DFT results

DFT-PBE gives As$_{4}$Hf$_{5}$Mn (C2/m) (remark: doubtful: it includes the strain energy of another functional's geometry) an E$_{form}$ of -0.80 eV/atom. PBE+D3(BJ) predicts that a freestanding sheet of 2H-vanadium disulfide (P6$_{3}$/mmc) (1 layer) has an E$_{form}$ of -0.90 eV/atom. SevenNet-l3i5 (machine-learned potential) predicts that a freestanding sheet of O$_{4}$Sn$_{3}$Zn (I4mm) (1 layer) (remark: doubtful: it includes the strain energy of another functional's geometry) has an E$_{form}$ of -1.21 eV/atom. DFT-PBEsol predicts that Mg3Cd5Hg2S2Se8 (Pm) has an E$_{form}$ of -0.69 eV/atom. SevenNet-l3i5 (machine-learned potential) predicts that HgZn7Se4S4 (Pm) has an E$_{form}$ of -0.67 eV/atom. PBE+D3(BJ) gives H$_{3}$NO$_{6}$Sr$_{2}$ (P$\bar{6}$2m) an E$_{form}$ of -1.66 eV/atom. DFT-PBE gives Hf4Zr2Ni3Pt3Ge6 (Pmm2) (remark: doubtful: it includes the strain energy of another functional's geometry) an E$_{form}$ of -0.88 eV/atom. DFT-r2SCAN predicts that Al$_{6}$Co$_{2}$CuPt$_{3}$ (Pmm2) (remark: doubtful: it includes the strain energy of another functional's geometry) has an E$_{form}$ of -0.73 eV/atom. SevenNet-l3i5 (machine-learned potential) gives rhombohedral perovskite potassium niobate an E$_{form}$ of -2.45 eV/atom. Experimentally, KNbO3 (orthorhombic perovskite, Amm2) has a formation enthalpy of -1336 kJ/mol (powder, 298 K, oxide melt solution calorimetry with thermochemical cycle). DFT-PBEsol predicts that NaTh$_{3}$ (Pm$\bar{3}$m) has an E$_{form}$ of 0.42 eV/atom. PET-MAD-S 1.6 (machine-learned potential) predicts that chalcopyrite lithium gallium telluride (I$\bar{4}$2d) has an E$_{form}$ of -0.76 eV/atom. DFT (LDA) gives a sheet of I-Cu2WS4 (I-42m) (1 layer) an E$_{form}$ of -0.43 eV/atom. DFT-PBEsol gives Sn4S6TeSe (R3m) an E$_{form}$ of -0.37 eV/atom. DFT-r2SCAN predicts that AlGaNbSb$_{2}$Sc (Cm) (remark: doubtful: it includes the strain energy of another functional's geometry) has an E$_{form}$ of -0.32 eV/atom. DFT-r2SCAN predicts that CoFe$_{8}$Ni$_{7}$ (P2/m) (remark: doubtful: it includes the strain energy of another functional's geometry) has an E$_{form}$ of -0.07 eV/atom. DFT-PBE predicts that ilmenite-type zinc metatitanate (remark: doubtful: it includes the strain energy of another functional's geometry) has an E$_{form}$ of -2.35 eV/atom. In experiments on it, the formation enthalpy is -309.1 kcal/mol (298 K). MACE-MPA-0+D3(BJ) (machine-learned potential) predicts that ordered InTe$_{0.5}$Se$_{0.25}$S$_{0.25}$ (Pm) has an E$_{form}$ of -0.39 eV/atom. DFT (LDA) predicts that BaSrLiReO6 (F-43m) has an E$_{form}$ of -2.86 eV/atom. DFT-PBEsol predicts that ClCuLaN (R3m) (remark: doubtful: it includes the strain energy of another functional's geometry) has an E$_{form}$ of -1.11 eV/atom. SevenNet-0 (machine-learned potential) predicts that NbTi$_{3}$ (I4/mmm) has an E$_{form}$ of 0.03 eV/atom. DFT-PBE gives SiO2 (Pna21) (remark: doubtful: it includes the strain energy of another functional's geometry) an E$_{form}$ of -2.85 eV/atom. Experiment gives SiO2 (α-quartz, P3121) a formation enthalpy of -911 kJ/mol (298 K). SevenNet-0 (machine-learned potential) gives zinc silicon nitride (R3m) an E$_{form}$ of -0.54 eV/atom. PBE+D3(BJ) gives O$_{5}$S$_{3}$W$_{4}$ (Cm) an E$_{form}$ of -1.49 eV/atom. SevenNet-0 (machine-learned potential) gives CdGeO$_{8}$Sn$_{2}$Zn$_{2}$ (C2/m) an E$_{form}$ of -1.34 eV/atom. DFT-r2SCAN predicts that HfO$_{4}$V (P2$_{1}$) (remark: doubtful: it includes the strain energy of another functional's geometry) has an E$_{form}$ of -3.10 eV/atom. DFT-PBEsol gives a freestanding sheet of ordered Hf$_{0.25}$Zr$_{0.75}$S$_{0.5}$SeTe$_{0.5}$ an E$_{form}$ of -1.27 eV/atom. DFT-PBEsol gives Hf$_{2}$O$_{8}$SnZr (Pm) an E$_{form}$ of -3.22 eV/atom. PBE+D3(BJ) gives a freestanding sheet of S$_{8}$SnZr$_{3}$ (P$\bar{3}$m1) (1 layer) an E$_{form}$ of -1.25 eV/atom. SevenNet-l3i5 (machine-learned potential) predicts that ordered Cd$_{0.4}$Zn$_{0.6}$Te (I$\bar{4}$m2) has an E$_{form}$ of -0.47 eV/atom. revPBE predicts that Br$_{6}$CsPb$_{2}$Tl (Pmn2$_{1}$) (remark: doubtful: it includes the strain energy of another functional's geometry) has an E$_{form}$ of -1.14 eV/atom. DFT-r2SCAN gives Cl$_{3}$GeI$_{3}$Tl$_{2}$ (R3m) (remark: doubtful: it includes the strain energy of another functional's geometry) an E$_{form}$ of -0.81 eV/atom. LAK gives a freestanding sheet of ordered W$_{0.5}$Mo$_{0.5}$S$_{2}$ (Cm) (1 layer) (remark: doubtful: it includes the strain energy of another functional's geometry) an E$_{form}$ of -0.89 eV/atom.